InAlP2 (Cm), (010) face, 6.0 Å film / PBE+D3(BJ) / electron affinity χ 4.4 eV
Sn2PbSi (P21/m), Ga substitutional on Pb (Ga_Pb), 1 in 8 / PET-MAD-S 1.6 (machine-learned potential) / substitution energy -0.4 eV
hcp scandium (P63/mmc), Ti at a substitutional site (Ti_Sc), 1 in 36 / DFT (PBEsol) / average DOS within approximately ±0.4 eV of the Fermi level 1.678 states/eV per atom
NiAs-type titanium arsenide, under -0.8% of biaxial strain in the (0001) plane / DFT (PBEsol) / average DOS within approximately ±0.4 eV of the Fermi level 0.771 states/eV per atom
ZnSiO3 (C2/m) / DFT (PBE) / static dielectric constant 15
CaIn (I4/mmm), neutral In-on-Ca antisite defect (In_Ca) (12-fold site), 32-atom cell / vdW-DF-cx / average DOS within approximately ±0.4 eV of the Fermi level 0.467 states/eV per atom
B1 zirconium mononitride / PET-OMat-S (machine-learned potential) / Voigt–Reuss–Hill shear modulus 129.2 GPa / Hill-averaged Young's modulus 328.5 GPa / single-crystal elastic constant C11 485.5 GPa / single-crystal elastic constant C12 115.6 GPa / single-crystal elastic constant C44 101.3 GPa / ν_H 0.271 [expt.: shear modulus 159 GPa (NaCl type), Young's modulus 510 GPa (fcc), C11 471 GPa (rock salt), C12 88 GPa (rock salt), C44 138 GPa (295 K, neutron scattering), Poisson's ratio 0.25]
Sn2SiGeO8 (P1) / PBE+D3(BJ) (remark: doubtful: it includes the strain energy of another functional's geometry) / formation energy from the elements -1.8 eV/atom